[GGA-PBEsol] cubic TaV3C4 (space group Pm-3m): E_f = -0.5 eV atom⁻¹
[MACE-MPA-0 (machine-learned potential)] BaIn2 (space group P63/mmc): V/N = 32 Å³/atom
[DFT-LDA] tetragonal La2PTe (space group P4/mmm): density of states N(E) averaged over approximately E_F ± 0.2 eV = 0.340 states/eV per atom, average electron speed at the Fermi level = 7.767 10⁵ m/s
[HSE06 hybrid DFT] tetragonal NbPd4 (space group I4/m): lowest zone-center optical phonon frequency (negative if imaginary) = 128.5 cm^-1
[r2SCAN meta-GGA] rhombohedral Y2ZnPd3 (space group R-3m): elastic stiffness coefficient c33 = 206.7 GPa, elastic stiffness coefficient c44 = 26.23 GPa, ν_H = 0.336, longitudinal wave speed c_L in a polycrystal = 4.528 km s⁻¹, isotropic aggregate V_S = 2.248 km s⁻¹, Debye temperature from elastic constants = 283.7 K
[PBEsol+SOC] cubic IrPdZnGa (space group F-43m): density of states N(E) averaged over approximately E_F ± 0.2 eV = 0.399 states/eV per atom, average electron speed at the Fermi level = 5.767 10⁵ m/s
[r2SCAN+rVV10] VMnIrNi (space group Pmmm), +2% uniaxial strain along [100] (remark: doubtful): V/N = 13 Å³/atom
[rVV10] triclinic SnPb2O4 (space group P1) (remark: without LO-TO splitting): highest Γ-point phonon frequency = 615 cm^-1
[r2SCAN meta-GGA] B19 VPt (space group Pmma), +1.6% uniaxial strain along [010]: density of states N(E) averaged over approximately E_F ± 0.2 eV = 0.974 states/eV per atom, average electron speed at the Fermi level = 3.208 10⁵ m/s, energy relative to the unstrained structure = 5.028 meV/atom, uniaxial stress (+ tensile, − compressive) = 7.135 GPa
[DFT-LDA] monoclinic Ca2Au2AsP (space group C2/m) (remark: doubtful: it includes the strain energy of another functional's geometry): E_f = -0.9 eV atom⁻¹
[PBEsol+DMFT] B2 MnPd (space group Pm-3m), +1.2% biaxial strain in the (001) plane (remark: not the ground state): largest screened d-shell local moment in the paramagnetic phase = 3.973 μ_B, largest instantaneous d-shell magnetic moment = 4.050 μ_B
[SevenNet-0 (machine-learned potential)] titanite-type CaGe2O5 (space group C2/c), -2% biaxial strain in the (001) plane: energy relative to the unstrained structure = 7.068 meV/atom, mean in-plane stress (negative in compression) = -4.924 GPa
[r2SCAN meta-GGA] AgCu5 (space group P4/mmm), +0.75% uniaxial strain along [110]: V/N = 12 Å³/atom
[DFT-LDA] rhombohedral GeSe (space group R-3m), +1.2% shear strain between [1-100] and [11-20] (remark: without LO-TO splitting): highest Γ-point phonon frequency = 256 cm^-1 [experiment: unstrained GeSe (gamma, hexagonal layered, P63mc): highest zone-centre phonon 269 cm⁻¹ (Raman spectroscopy)]
[r2SCAN meta-GGA] rhombohedral VPbO2 (space group R-3m), +2% uniaxial strain along [11-20]: maximum spin magnetic moment on a single atom = 1.577 μ_B
[GGA-PBEsol] Ga4AlSb5 (space group Imm2): isotropic aggregate V_S = 2.414 km s⁻¹, Debye temperature from elastic constants = 260.8 K
[HSE06 hybrid DFT] monoclinic WVGeSi3 (space group Cm): V/N = 13 Å³/atom
[GGA-PBEsol] rhombohedral YNiAuZn (space group R3m), on the lattice of YNiCuZn: calculated band gap = 0.0 eV
[GGA-PBEsol] BaNiO3 (space group P63mc), -1% biaxial strain in the (0001) plane: V/N = 13 Å³/atom [experiment: unstrained BaNiO3 (P63mc): volume 13.20 Å³/atom (diffraction)]
[M05-2X] NaAuBaTeSe (space group P2), -2.4% uniaxial strain along [010]: calculated band gap = 5.0 eV
[PBEsol+D3] monoclinic CsSnH2Br (space group Cm): lowest zone-center optical phonon frequency (negative if imaginary) = 49.01 cm^-1
[GGA-PBEsol] monoclinic Cd2SrWO6 (space group C2/m): mean electronic dielectric constant ε_∞ = 5.493, static refractive index n(0) averaged over directions = 2.344
[r2SCAN+rVV10] AgNi2InSb (space group P3m1): V/N = 17 Å³/atom
[DFT-LDA] hexagonal YNi3Mn2 (space group P6/mmm): density of states N(E) averaged over approximately E_F ± 0.2 eV = 0.891 states/eV per atom, spin polarization around the Fermi energy = -16.68 %, maximum spin magnetic moment on a single atom = 2.955 μ_B